Computed values

- MgCd2ZnTe4 (I-4), zinc monovacancy, under the most favorable growth conditions for the defect: r2SCAN+rVV10 with HSE06 band edges (remark: further charges may be stable) formation energy at the VBM for charge state +4 2.54 eV, formation energy at the VBM for charge state +3 1.98 eV, formation energy at the VBM for charge state +2 1.78 eV, formation energy at the VBM for charge state 0 1.98 eV, formation energy at the VBM for charge state -1 2.29 eV, formation energy at the VBM for charge state -2 3.22 eV
- CaAlSiO4F (C2/c), Al vacancy: r2SCAN with HSE06 band edges (remark: further charges may be stable) PL FWHM (300 K, electron capture, initial charge -2) 0.79 eV
- Zr3Cu (P4/mmm), (100) surface, ending in half a plane of Zr over ZrCu: r²SCAN surface relaxation Δz of the outer Zr atoms (relative to the slab center, outward positive) -0.22 Å
- Mg6CdZnO8 (P4/mmm), Al on Mg's site, site 1b at 0 0 0.5: HSE06 donor level (1+/0) above Ev 2.94 eV, donor level (1+/0) below Ec 0.02 eV
- La3CuO2S3 (Pnma), lanthanum monovacancy, 4c site (0.37, 0.25, 0.1), most favorable growth conditions for this defect: r2SCAN with HSE06 band edges (remark: further charges may be stable) formation energy at the VBM for charge state -2 2.66 eV, formation energy at the VBM for charge state -3 3.08 eV
- Sr2V0.467Ir0.533O4 (I4/mmm), random solid solution: r2SCAN+U (remark: One of its two starts of the spins gave no result, and may have been far lower, so its energies are only upper limits) E_f -2.6 eV per atom
- monoclinic hafnia (P21/c), defect pair of sulfur substituting for oxygen and copper in an interstitial position: HSE06 (remark: the host may rearrange around S_O–Cu_i(+8); S_O–Cu_i(+8) may not be converged; a level of S_O–Cu_i may be missing; shallow levels aren't counted) highest thermodynamically stable charge state 8 e
- Sr2P2Se6 (R-3): r2SCAN+rVV10 mean atomic volume 28 Å3/atom [experiment: Sr2P2Se6 (P21/c): volume 26.68 Å³/atom (diffraction)]